Relaxed structures from a DFT study of As on Cd's site in CdTe (F-43m)

They can include metastable forms and reference structures, such as a clean host or a free molecule. Learned potentials proposed many of the starting structures, and made any amorphous part.

A periodic cell (AsCd26Te27, charge +1), relaxed in r2SCAN+rVV10:
54
Lattice="9.7754 0 -9.7754 0 9.7754 -9.7754 9.7754 9.7754 0" pbc="T T T"
Te 11.321 11.36 -18.005
Te 14.646 14.641 -17.919
Te 17.867 17.926 -17.851
Cd 9.793 6.504 -16.257
Te 14.662 11.387 -14.668
Te 11.41 14.633 -14.69
Te 14.663 17.892 -14.663
Te 11.396 8.147 -14.649
Te 8.142 11.395 -14.639
Te 17.912 14.643 -14.646
Cd 6.528 6.525 -13.022
Cd 9.782 9.786 -13.011
Cd 13.036 13.031 -13.036
Cd 9.787 16.275 -13.048
Te 11.484 17.932 -11.455
Te 11.399 4.913 -11.403
Te 14.657 8.148 -11.391
Te 8.141 8.15 -11.408
Te 4.911 11.402 -11.4
Te 11.406 11.412 -11.404
Te 14.671 14.648 -11.415
Te 8.162 14.671 -11.394
Te 17.975 11.397 -11.347
Cd 9.775 6.557 -9.776
Cd 6.536 9.786 -9.768
Cd 13.014 9.784 -9.776
Cd 9.775 13.034 -9.771
As 9.76 19.482 -9.792
Cd 6.489 3.289 -9.723
Cd 3.288 6.506 -9.749
Te 8.144 4.912 -8.154
Te 11.392 14.67 -8.154
Te 4.899 8.15 -8.149
Te 11.405 8.145 -8.142
Te 8.148 11.406 -8.14
Te 14.64 11.397 -8.149
Cd 6.465 0.05 -6.467
Cd 3.253 3.279 -6.524
Cd 9.706 3.278 -6.504
Cd 6.513 6.528 -6.5
Cd 13.027 6.525 -6.527
Cd 3.253 9.745 -6.517
Cd 9.771 9.777 -6.527
Cd 6.518 13.034 -6.518
Te 4.888 4.878 -4.888
Te 8.163 8.139 -4.883
Te 11.406 11.397 -4.912
Cd 3.316 0.058 -3.308
Cd 0.06 3.284 -3.28
Cd 3.276 6.526 -3.265
Cd 6.519 9.746 -3.255
Cd 6.526 3.282 -3.248
Cd 3.27 3.284 -0.057
Cd 6.5 6.509 -0.01

A periodic cell (AsCd26Te27, net moment 1 μB), relaxed in r2SCAN+rVV10 with forces of up to 0.11 eV/Å left:
54
Lattice="9.7754 0 -9.7754 0 9.7754 -9.7754 9.7754 9.7754 0" pbc="T T T"
Cd 12.959 12.974 -19.46
Cd 16.252 16.285 -19.5
Te 11.225 11.239 -18.111
Te 14.631 14.615 -17.9
Te 17.786 17.896 -17.776
Cd 12.95 9.876 -16.377
Cd 9.87 12.968 -16.369
Cd 16.297 13.043 -16.264
Cd 13.046 16.298 -16.281
Cd 9.785 6.534 -16.224
Te 11.419 8.186 -14.655
Te 14.644 11.383 -14.683
Te 11.427 14.615 -14.695
Te 8.175 11.47 -14.632
Te 17.939 14.632 -14.616
Te 14.689 17.9 -14.639
Cd 9.837 16.284 -13.064
Cd 6.551 6.521 -12.999
Cd 13.048 6.565 -13.024
Cd 9.775 9.805 -13.025
Cd 16.294 9.796 -13.032
Cd 13.063 13.041 -13.029
Te 11.559 17.893 -11.526
Te 11.448 4.912 -11.366
Te 8.157 8.164 -11.39
Te 14.68 8.165 -11.378
Te 11.409 11.427 -11.395
Te 17.94 11.404 -11.374
Te 4.923 11.469 -11.373
Te 14.71 14.631 -11.388
Te 8.179 14.732 -11.371
Cd 3.332 6.53 -9.76
Cd 9.781 6.537 -9.768
Cd 6.524 9.806 -9.768
Cd 13.028 9.795 -9.771
Cd 9.784 13.067 -9.763
Cd 6.544 3.294 -9.68
Te 8.187 4.911 -8.097
Te 11.419 8.149 -8.132
Te 4.9 8.184 -8.125
Te 8.158 11.425 -8.134
Te 14.644 11.42 -8.124
Te 11.4 14.716 -8.149
Cd 3.252 3.322 -6.517
Cd 6.53 6.562 -6.495
Cd 9.783 9.791 -6.516
Cd 6.476 0.104 -6.406
Te 4.894 4.917 -4.878
Te 8.177 8.161 -4.862
Te 11.427 11.415 -4.897
Cd 3.372 0.097 -3.291
Cd 0.089 3.287 -3.226
Cd 6.551 3.341 -3.226
As 9.398 9.275 -0.371

A periodic cell (AsCd26Te27, charge -1), relaxed in r2SCAN+rVV10:
54
Lattice="9.7754 0 -9.7754 0 9.7754 -9.7754 9.7754 9.7754 0" pbc="T T T"
Cd 16.333 16.325 -19.512
Te 11.428 11.191 -18.039
Te 14.64 14.591 -18.004
Te 17.951 17.879 -17.791
Cd 19.451 16.187 -16.118
Te 11.393 14.509 -14.823
Te 14.688 17.896 -14.8
Te 11.445 8.117 -14.69
Te 8.162 11.388 -14.689
Te 14.711 11.433 -14.569
Te 17.782 14.601 -14.545
Cd 9.823 9.769 -13.06
Cd 13.076 6.551 -13.002
Cd 6.609 13.098 -13.041
Cd 13.125 13.186 -12.981
Cd 16.44 9.913 -12.906
Cd 19.426 12.966 -12.946
Cd 16.093 16.248 -12.947
Te 11.87 17.68 -11.82
Te 11.389 4.878 -11.452
Te 8.137 8.114 -11.486
Te 4.923 11.403 -11.514
Te 14.72 8.172 -11.399
Te 11.433 11.42 -11.449
Te 8.222 14.755 -11.441
Te 18.12 11.277 -11.174
Te 14.458 14.836 -11.188
Cd 16.283 13.064 -10.145
Cd 6.521 9.766 -9.867
Cd 9.739 6.5 -9.799
Cd 13.047 9.804 -9.779
Cd 9.777 13.039 -9.838
As 0.621 8.982 -9.549
Cd 2.536 7.201 -9.023
Te 8.084 4.824 -8.246
Te 11.392 8.133 -8.197
Te 8.123 11.397 -8.212
Te 14.707 11.478 -8.249
Te 4.983 8.161 -8.104
Te 11.302 14.585 -8.037
Cd 9.722 3.157 -6.703
Cd 13.015 6.473 -6.58
Cd 9.77 9.782 -6.566
Cd 16.257 9.849 -6.585
Cd 3.34 3.263 -6.546
Cd 6.597 6.48 -6.51
Cd 3.379 9.827 -6.457
Cd 6.496 13.017 -6.541
Te 11.338 11.499 -4.973
Te 4.915 4.895 -4.881
Te 8.142 8.185 -4.894
Cd 13.082 9.913 -3.512
Cd 9.871 6.533 -3.42
Cd 3.227 3.193 -0.108

A periodic cell (AsCd63Te64, charge +1), relaxed in r2SCAN+rVV10:
128
Lattice="-13.0339 0 13.0339 0 13.0339 13.0339 -13.0339 13.0339 0" pbc="T T T"
Cd -6.515 6.512 0.002
Cd -9.748 9.756 0.024
Cd -3.286 3.282 0.053
Cd -3.314 0.045 3.311
Cd -6.534 3.278 3.268
Cd -0.067 3.271 3.272
Cd -9.776 6.524 3.259
Cd -3.272 6.537 3.273
Cd -13.018 9.754 3.289
Cd -6.51 9.775 3.271
Cd -9.783 12.996 3.252
Te -4.89 4.888 4.89
Te -8.149 8.145 4.887
Te -11.414 11.407 4.899
Te -14.67 14.659 4.914
Cd -6.516 0.011 6.517
Cd -9.764 3.279 6.5
Cd -3.269 3.279 6.536
Cd -13.033 6.509 6.522
Cd -6.514 6.528 6.52
Cd -16.295 9.774 6.53
Cd -9.768 9.774 6.524
Cd -3.259 9.775 6.519
Cd -13.035 13.036 6.548
Cd -6.52 13.036 6.515
Cd -9.783 16.285 6.518
Cd -13.033 19.54 6.51
Te -8.142 4.889 8.146
Te -11.411 8.145 8.144
Te -4.883 8.148 8.153
Te -14.668 11.401 8.151
Te -8.144 11.405 8.151
Te -17.92 14.659 8.152
Te -11.404 14.661 8.157
Te -14.658 17.925 8.158
Cd -9.717 0.051 9.721
Cd -12.977 3.279 9.752
Cd -6.498 3.281 9.769
Cd -16.289 6.521 9.779
Cd -9.76 6.536 9.764
Cd -3.254 6.528 9.779
Cd -19.54 9.774 9.776
Cd -13.032 9.782 9.777
Cd -6.517 9.775 9.774
Cd -0.002 9.752 9.755
Cd -16.29 13.039 9.781
Cd -9.781 13.031 9.781
Cd -3.255 12.996 9.776
Cd -13.038 16.291 9.783
Cd -6.524 16.284 9.776
Cd -9.772 19.535 9.775
Te -11.408 4.913 11.406
Te -8.14 8.146 11.413
Te -14.669 8.152 11.401
Te -17.918 11.399 11.404
Te -11.408 11.4 11.408
Te -4.892 11.408 11.418
Te -21.151 14.663 11.404
Te -14.662 14.656 11.408
Te -8.156 14.662 11.404
Te -17.908 17.927 11.411
Te -11.404 17.914 11.406
Te -14.649 21.184 11.415
Cd -9.762 3.275 12.975
Cd -13.036 6.558 13.034
Cd -16.291 9.782 13.038
Cd -9.778 9.781 13.032
Cd -3.28 9.756 13.019
Cd -19.52 13.036 13.037
Cd -13.035 13.035 13.035
Cd -6.547 13.035 13.034
Cd -16.287 16.291 13.032
Cd -9.782 16.291 13.039
Cd -19.556 19.542 13.036
Cd -13.034 19.533 13.036
As -13.04 26.023 13.028
Te -24.501 14.634 14.602
Te -14.666 4.912 14.66
Te -17.927 8.147 14.66
Te -11.401 8.15 14.669
Te -21.166 11.407 14.658
Te -14.661 11.4 14.663
Te -8.151 11.399 14.667
Te -17.911 14.662 14.668
Te -11.407 14.656 14.663
Te -4.913 14.662 14.666
Te -21.204 17.892 14.666
Te -14.662 17.913 14.665
Te -8.156 17.924 14.659
Te -17.922 21.172 14.672
Te -11.413 21.181 14.658
Te -14.707 24.44 14.709
Cd -9.784 6.515 16.287
Cd -13.038 9.781 16.292
Cd -6.531 9.77 16.291
Cd -16.287 13.031 16.29
Cd -9.78 13.037 16.29
Cd -19.549 16.286 16.288
Cd -13.032 16.289 16.289
Cd -16.294 19.536 16.293
Te -14.657 8.145 17.928
Te -17.916 11.406 17.927
Te -11.403 11.398 17.919
Te -21.206 14.656 17.897
Te -14.662 14.657 17.918
Te -8.149 14.658 17.919
Te -24.439 17.888 17.895
Te -17.926 17.907 17.925
Te -11.409 17.924 17.912
Te -21.182 21.16 17.918
Te -14.675 21.17 17.927
Te -17.932 24.419 17.928
Cd -9.773 9.772 19.536
Cd -13.035 13.03 19.527
Cd -16.29 16.285 19.546
Cd -19.552 19.543 19.55
Te -14.646 11.403 21.18
Te -17.901 14.654 21.199
Te -11.4 14.661 21.155
Te -21.179 17.905 21.174
Te -14.67 17.898 21.198
Te -24.425 21.169 21.175
Te -17.923 21.164 21.181
Te -21.172 24.42 21.171
Te -17.909 17.899 24.432
Te -21.18 21.174 24.431
Te -24.388 24.442 24.395
Te -14.618 14.649 24.484

A periodic cell (AsCd63Te64, charge -1), relaxed in r2SCAN+rVV10:
128
Lattice="-13.0339 0 13.0339 0 13.0339 13.0339 -13.0339 13.0339 0" pbc="T T T"
As -12.406 12.36 0.369
Cd -10.51 10.504 0.769
Cd -0.058 3.204 3.161
Cd -6.535 3.275 3.266
Cd -9.729 6.518 3.291
Cd -6.494 9.724 3.291
Te -4.89 4.896 4.898
Te -8.153 8.159 4.947
Te -11.416 11.403 4.878
Te -14.668 14.656 4.891
Cd -9.8 3.3 6.515
Cd -3.253 3.273 6.521
Cd -6.505 6.523 6.547
Cd -9.808 9.813 6.548
Cd -13.033 13.025 6.52
Cd -13.038 6.487 6.607
Cd -16.402 9.823 6.604
Cd -6.489 13.026 6.604
Cd -9.838 16.375 6.595
Te -17.924 14.665 8.133
Te -14.663 17.934 8.149
Te -8.153 4.899 8.162
Te -11.418 8.165 8.19
Te -4.885 8.164 8.168
Te -14.688 11.426 8.169
Te -8.164 11.407 8.2
Te -11.444 14.671 8.178
Cd -6.501 3.274 9.773
Cd -9.79 6.519 9.804
Cd -13.079 9.787 9.808
Cd -6.505 9.79 9.819
Cd -16.326 13.051 9.805
Cd -9.797 13.063 9.81
Cd -13.058 16.32 9.816
Cd -6.574 16.324 9.783
Cd -16.263 19.59 9.792
Te -11.455 4.885 11.392
Te -8.151 8.148 11.431
Te -14.707 8.158 11.432
Te -17.965 11.394 11.395
Te -11.438 11.42 11.428
Te -4.884 11.452 11.415
Te -21.194 14.672 11.364
Te -14.695 14.68 11.437
Te -8.178 14.688 11.445
Te -17.911 17.941 11.4
Te -11.407 17.959 11.406
Te -14.65 21.241 11.406
Cd -9.818 3.248 12.984
Cd -13.054 6.521 13.043
Cd -9.795 9.789 13.042
Cd -3.265 9.824 13.041
Cd -19.581 13.042 13.004
Cd -13.051 19.573 13.025
Cd -16.347 9.798 13.063
Cd -13.063 13.054 13.066
Cd -6.528 13.052 13.06
Cd -16.323 16.316 13.074
Cd -9.813 16.339 13.072
Cd -19.56 19.534 13.052
Te -14.711 4.881 14.634
Te -4.898 14.717 14.644
Te -17.947 8.11 14.658
Te -11.431 8.158 14.672
Te -14.702 11.421 14.686
Te -8.176 11.421 14.678
Te -24.358 14.581 14.699
Te -17.972 14.676 14.67
Te -11.438 14.687 14.694
Te -21.217 17.893 14.652
Te -8.133 17.945 14.662
Te -14.693 17.958 14.681
Te -17.931 21.188 14.659
Te -21.11 11.461 14.776
Te -11.488 21.119 14.791
Te -14.656 24.359 14.784
Cd -16.29 6.528 16.294
Cd -9.796 6.513 16.283
Cd -13.058 9.797 16.306
Cd -6.553 9.762 16.286
Cd -16.33 13.069 16.31
Cd -9.799 13.06 16.317
Cd -3.274 13.088 16.25
Cd -19.589 16.302 16.322
Cd -13.073 16.327 16.318
Cd -16.325 19.576 16.326
Cd -22.686 13.105 16.444
Cd -13.143 22.679 16.465
Te -14.674 8.153 17.94
Te -17.943 11.416 17.94
Te -11.432 11.422 17.94
Te -14.707 14.696 17.94
Te -8.16 14.681 17.942
Te -24.474 17.864 17.851
Te -17.964 17.94 17.945
Te -11.427 17.957 17.931
Te -21.219 21.179 17.923
Te -17.919 24.442 17.87
Te -21.141 14.745 18.089
Te -14.778 21.12 18.103
Cd -6.497 13.022 19.514
Cd -26.048 19.52 19.507
Cd -16.3 9.807 19.562
Cd -9.809 9.786 19.578
Cd -13.061 13.061 19.567
Cd -16.335 16.323 19.587
Cd -19.589 19.57 19.582
Te -21.155 24.447 21.143
Te -14.748 11.489 21.188
Te -17.924 14.686 21.249
Te -11.505 14.786 21.158
Te -14.716 17.926 21.241
Te -21.244 18.001 21.25
Te -24.458 21.14 21.162
Te -18.044 21.235 21.254
Cd -9.774 13.168 22.625
Cd -13.088 9.819 22.7
Cd -16.364 19.602 22.811
Cd -16.221 13.204 22.95
Cd -13.225 16.238 22.938
Cd -22.745 19.725 22.95
Cd -19.758 22.752 22.961
Te -24.176 24.272 24.104
Te -17.973 17.951 24.436
Te -14.528 14.537 24.681
Te -21.405 21.38 24.736
Cd -16.281 16.276 25.929
Cd -19.645 19.632 25.957

A periodic cell (AsCd63Te64, net moment 1 μB), relaxed in r2SCAN+rVV10:
128
Lattice="-13.0339 0 13.0339 0 13.0339 13.0339 -13.0339 13.0339 0" pbc="T T T"
Cd -3.244 3.28 0.077
Cd -9.789 6.553 3.247
Cd -6.531 3.289 3.266
Cd -13.027 9.776 3.312
Cd -3.312 0.085 3.364
Te -4.89 4.901 4.893
Te -8.15 8.162 4.885
Te -11.396 11.437 4.882
Te -14.64 14.713 4.907
Cd -6.51 0.024 6.523
Cd -9.772 3.287 6.509
Cd -3.253 3.296 6.533
Cd -13.032 6.508 6.542
Cd -6.519 6.543 6.517
Cd -16.291 9.776 6.539
Cd -9.782 9.8 6.51
Cd -13.04 13.045 6.517
Te -8.143 4.901 8.146
Te -11.399 8.154 8.148
Te -4.884 8.157 8.15
Te -8.145 11.412 8.146
Te -14.662 11.41 8.153
Te -17.915 14.681 8.151
Te -11.407 14.668 8.151
Te -14.658 17.947 8.165
Cd -9.666 0.079 9.726
Cd -12.961 3.272 9.794
Cd -6.499 3.296 9.779
Cd -16.278 6.504 9.79
Cd -9.769 6.531 9.781
Cd -3.238 6.56 9.794
Cd -19.526 9.774 9.778
Cd -13.034 9.782 9.779
Cd -6.516 9.789 9.777
Cd -16.29 13.047 9.778
Cd -9.779 13.04 9.775
Cd -3.273 13.035 9.76
Cd -13.032 16.305 9.778
Cd -6.509 16.29 9.785
Te -11.372 4.892 11.435
Te -14.66 8.147 11.408
Te -8.138 8.152 11.41
Te -17.913 11.409 11.407
Te -11.402 11.404 11.411
Te -4.884 11.406 11.414
Te -21.158 14.712 11.427
Te -14.658 14.671 11.409
Te -8.153 14.665 11.41
Te -17.901 17.947 11.409
Te -11.406 17.933 11.411
Te -14.648 21.229 11.419
As -0.398 12.538 12.64
Cd -19.525 6.507 13.039
Cd -13.032 6.521 13.035
Cd -6.553 6.485 13.041
Cd -22.75 9.771 13.045
Cd -16.288 9.781 13.036
Cd -9.776 9.777 13.038
Cd -19.549 13.044 13.03
Cd -13.032 13.041 13.036
Cd -6.527 13.034 13.032
Cd -16.29 16.305 13.036
Cd -9.778 16.304 13.037
Cd -13.036 19.572 13.032
Cd -22.892 16.212 13.114
Cd -16.347 22.779 13.068
Te -24.622 14.488 14.474
Te -14.629 4.893 14.698
Te -11.399 8.142 14.669
Te -17.917 8.152 14.671
Te -21.181 11.433 14.674
Te -14.657 11.405 14.667
Te -8.146 11.402 14.67
Te -17.914 14.666 14.664
Te -11.403 14.668 14.667
Te -4.909 14.669 14.677
Te -21.213 17.88 14.659
Te -14.656 17.933 14.663
Te -8.156 17.939 14.664
Te -17.965 21.132 14.683
Te -11.414 21.218 14.654
Te -14.806 24.389 14.801
Cd -22.903 13.113 16.196
Cd -25.983 16.207 16.206
Cd -16.285 6.53 16.301
Cd -19.553 9.797 16.291
Cd -13.03 9.778 16.293
Cd -16.29 13.039 16.293
Cd -9.774 13.044 16.295
Cd -19.565 16.285 16.293
Cd -13.031 16.304 16.293
Cd -22.809 19.534 16.292
Cd -16.297 19.539 16.305
Cd -19.559 22.81 16.305
Te -14.656 8.152 17.93
Te -17.917 11.41 17.928
Te -11.396 11.402 17.923
Te -21.216 14.639 17.885
Te -14.654 14.663 17.921
Te -8.146 14.674 17.925
Te -24.442 17.879 17.887
Te -17.922 17.898 17.927
Te -11.405 17.939 17.914
Te -21.178 21.159 17.923
Te -14.671 21.16 17.945
Te -17.936 24.427 17.951
Cd -19.574 13.045 19.527
Cd -13.033 13.031 19.546
Cd -22.808 16.285 19.535
Cd -26.059 19.519 19.514
Cd -22.795 22.809 19.543
Cd -16.285 9.789 19.556
Cd -16.282 16.29 19.559
Cd -19.546 19.54 19.555
Te -24.418 21.131 21.139
Te -14.65 11.404 21.19
Te -17.933 14.658 21.168
Te -11.39 14.664 21.165
Te -21.173 17.898 21.178
Te -14.65 17.887 21.212
Te -17.911 21.154 21.19
Te -21.147 24.424 21.165
Cd -22.794 19.538 22.806
Cd -26.025 22.781 22.762
Te -24.293 24.387 24.305
Te -14.677 14.674 24.432
Te -21.152 21.157 24.432
Te -17.892 17.888 24.451

A periodic cell (AsCd63Te64, charge +1), relaxed in r2SCAN+rVV10:
128
Lattice="-13.0339 0 13.0339 0 13.0339 13.0339 -13.0339 13.0339 0" pbc="T T T"
Cd -3.28 3.281 0.046
Cd -9.748 9.748 0.033
Cd -3.291 0.044 3.291
Cd -6.532 3.276 3.27
Cd -0.054 3.274 3.274
Cd -9.773 6.523 3.262
Cd -3.273 6.537 3.272
Cd -13.001 9.75 3.285
Cd -6.515 9.775 3.271
Cd -9.764 12.988 3.271
Te -4.891 4.898 4.892
Te -8.152 8.158 4.891
Te -11.412 11.409 4.901
Te -14.666 14.664 4.91
Cd -9.764 3.277 6.503
Cd -3.269 3.276 6.534
Cd -6.518 6.531 6.518
Cd -16.288 9.765 6.526
Cd -9.77 9.778 6.525
Cd -3.263 9.773 6.516
Cd -19.548 13.03 6.518
Cd -13.032 13.032 6.542
Cd -6.521 13.035 6.519
Cd -9.773 16.278 6.519
Cd -13.028 19.537 6.509
Te -8.143 4.899 8.145
Te -11.409 8.151 8.138
Te -14.665 11.399 8.149
Te -8.145 11.411 8.148
Te -17.921 14.66 8.149
Te -4.887 8.155 8.15
Te -11.402 14.664 8.154
Te -14.66 17.929 8.151
Cd -9.742 0.045 9.743
Cd -12.986 3.282 9.755
Cd -6.502 3.276 9.767
Cd -16.29 6.512 9.778
Cd -9.764 6.538 9.762
Cd -3.26 6.52 9.773
Cd -19.543 9.764 9.779
Cd -13.03 9.77 9.774
Cd -6.521 9.775 9.772
Cd -0.027 9.75 9.755
Cd -16.289 13.031 9.779
Cd -9.777 13.025 9.777
Cd -3.271 12.995 9.764
Cd -13.039 16.288 9.778
Cd -6.521 16.279 9.772
Cd -9.774 19.532 9.774
Te -11.405 4.915 11.403
Te -8.139 8.148 11.408
Te -14.669 8.15 11.401
Te -17.919 11.398 11.403
Te -11.404 11.398 11.403
Te -4.898 11.41 11.413
Te -21.157 14.662 11.403
Te -14.661 14.659 11.408
Te -8.154 14.665 11.402
Te -17.917 17.93 11.408
Te -11.404 17.915 11.405
Te -14.657 21.174 11.411
Cd -9.758 3.275 12.979
Cd -13.035 6.544 13.033
Cd -3.282 9.749 13.004
Cd -16.296 9.769 13.04
Cd -9.775 9.77 13.029
Cd -19.526 13.03 13.037
Cd -13.033 13.022 13.035
Cd -6.542 13.033 13.033
Cd -16.29 16.289 13.031
Cd -9.777 16.288 13.04
Cd -19.56 19.538 13.038
Cd -13.033 19.529 13.036
Cd -6.511 19.543 13.031
As -13.035 26.057 13.033
Te -24.454 14.654 14.647
Te -14.665 4.914 14.663
Te -17.933 8.15 14.664
Te -11.401 8.15 14.668
Te -21.169 11.408 14.658
Te -14.667 11.398 14.665
Te -8.15 11.398 14.665
Te -17.915 14.664 14.666
Te -11.405 14.657 14.664
Te -4.909 14.666 14.664
Te -21.189 17.903 14.665
Te -14.663 17.916 14.667
Te -8.151 17.931 14.661
Te -17.92 21.173 14.667
Te -11.411 21.176 14.657
Te -14.663 24.445 14.669
Cd -9.779 6.51 16.289
Cd -13.039 9.77 16.295
Cd -6.526 9.762 16.288
Cd -16.295 13.022 16.293
Cd -9.776 13.03 16.292
Cd -19.549 16.279 16.296
Cd -13.028 16.288 16.293
Cd -16.293 19.535 16.295
Te -14.66 8.147 17.931
Te -17.925 11.408 17.93
Te -11.401 11.398 17.921
Te -21.189 14.653 17.914
Te -14.667 14.664 17.913
Te -8.146 14.659 17.923
Te -24.437 17.903 17.913
Te -17.925 17.912 17.924
Te -11.407 17.931 17.918
Te -21.18 21.167 17.921
Te -14.667 21.176 17.919
Te -17.919 24.423 17.918
Cd -13.033 13.033 19.528
Cd -16.295 16.28 19.547
Cd -22.81 22.795 19.544
Cd -19.549 19.54 19.552
Cd -13.037 19.543 19.557
Te -14.654 11.409 21.173
Te -17.915 14.657 21.187
Te -11.402 14.667 21.16
Te -21.177 17.912 21.176
Te -14.667 17.91 21.184
Te -24.435 21.173 21.184
Te -17.921 21.168 21.18
Te -21.182 24.426 21.183
Te -17.92 17.91 24.434
Te -21.183 21.174 24.433
Te -24.431 24.447 24.44
Te -14.648 14.661 24.453

A periodic cell (AsCd63Te64, charge -1), relaxed in r2SCAN+rVV10:
128
Lattice="-13.0339 0 13.0339 0 13.0339 13.0339 -13.0339 13.0339 0" pbc="T T T"
As -12.388 12.384 0.374
Cd -10.528 10.508 0.826
Cd -0.045 3.216 3.182
Cd -6.524 3.266 3.257
Cd -9.725 6.497 3.295
Cd -3.256 6.513 3.259
Cd -6.49 9.722 3.294
Te -4.896 4.898 4.902
Te -8.152 8.157 4.942
Te -11.403 11.4 4.871
Te -14.664 14.659 4.892
Cd -9.796 3.289 6.52
Cd -3.255 3.265 6.523
Cd -9.801 9.802 6.545
Cd -3.272 9.798 6.534
Cd -13.02 13.016 6.514
Cd -13.037 6.475 6.604
Cd -6.509 6.518 6.551
Cd -16.403 9.805 6.612
Cd -6.487 13.023 6.597
Cd -9.824 16.374 6.599
Te -17.928 14.672 8.142
Te -8.16 4.906 8.166
Te -11.413 8.163 8.181
Te -4.896 8.168 8.172
Te -14.683 11.428 8.163
Te -8.161 11.41 8.191
Te -11.434 14.675 8.171
Te -14.667 17.937 8.152
Cd -6.513 3.272 9.778
Cd -9.789 6.521 9.811
Cd -3.243 6.547 9.791
Cd -13.069 9.779 9.8
Cd -6.512 9.79 9.82
Cd -16.32 13.043 9.807
Cd -9.789 13.058 9.806
Cd -13.05 16.316 9.809
Cd -6.564 16.333 9.773
Te -11.453 4.892 11.397
Te -14.702 8.159 11.424
Te -8.155 8.157 11.434
Te -17.969 11.397 11.397
Te -11.433 11.423 11.423
Te -4.884 11.452 11.409
Te -21.204 14.673 11.369
Te -14.695 14.691 11.435
Te -8.174 14.695 11.431
Te -17.924 17.948 11.406
Te -11.405 17.962 11.401
Te -14.66 21.233 11.394
Cd -9.812 3.255 12.994
Cd -13.056 6.521 13.05
Cd -9.799 9.788 13.049
Cd -3.274 9.805 13.031
Cd -19.583 13.043 13.007
Cd -13.056 19.568 13.008
Cd -16.337 9.797 13.058
Cd -13.059 13.052 13.06
Cd -6.529 13.051 13.052
Cd -16.325 16.317 13.071
Cd -9.811 16.328 13.062
Cd -19.564 19.543 13.056
Te -14.708 4.876 14.632
Te -4.888 14.712 14.637
Te -17.939 8.118 14.658
Te -11.429 8.162 14.679
Te -14.695 11.427 14.686
Te -8.175 11.429 14.677
Te -24.336 14.617 14.728
Te -17.97 14.681 14.671
Te -11.435 14.691 14.688
Te -21.212 17.908 14.655
Te -8.133 17.941 14.658
Te -14.689 17.962 14.675
Te -17.932 21.192 14.666
Te -21.111 11.472 14.787
Te -11.489 21.101 14.796
Te -14.64 24.344 14.751
Cd -3.261 13.074 16.243
Cd -9.794 6.51 16.29
Cd -13.061 9.79 16.316
Cd -6.553 9.768 16.295
Cd -16.33 13.062 16.309
Cd -9.801 13.055 16.317
Cd -19.586 16.305 16.315
Cd -13.069 16.324 16.312
Cd -16.323 19.565 16.321
Cd -22.677 13.12 16.452
Cd -13.138 22.67 16.465
Te -14.681 8.153 17.943
Te -17.94 11.418 17.938
Te -11.436 11.431 17.944
Te -14.707 14.702 17.931
Te -8.16 14.69 17.934
Te -24.466 17.876 17.867
Te -17.971 17.951 17.942
Te -11.426 17.95 17.934
Te -21.22 21.186 17.924
Te -17.914 24.445 17.878
Te -21.132 14.758 18.091
Te -14.778 21.119 18.1
Cd -6.501 13.031 19.517
Cd -26.055 19.515 19.513
Cd -9.804 9.791 19.58
Cd -13.065 13.062 19.567
Cd -16.341 16.318 19.573
Cd -19.596 19.569 19.587
Te -21.154 24.452 21.15
Te -14.747 11.483 21.18
Te -17.928 14.693 21.237
Te -11.496 14.776 21.165
Te -14.716 17.922 21.233
Te -24.455 21.141 21.153
Te -21.251 18.016 21.258
Te -18.051 21.233 21.264
Cd -13.096 9.797 22.688
Cd -9.794 13.138 22.653
Cd -16.358 19.585 22.808
Cd -16.228 13.188 22.929
Cd -13.207 16.234 22.929
Cd -22.746 19.736 22.959
Cd -19.763 22.741 22.966
Te -24.193 24.226 24.122
Te -17.992 17.977 24.445
Te -14.544 14.541 24.651
Te -21.44 21.425 24.738
Cd -16.287 16.277 25.915
Cd -19.676 19.664 25.96
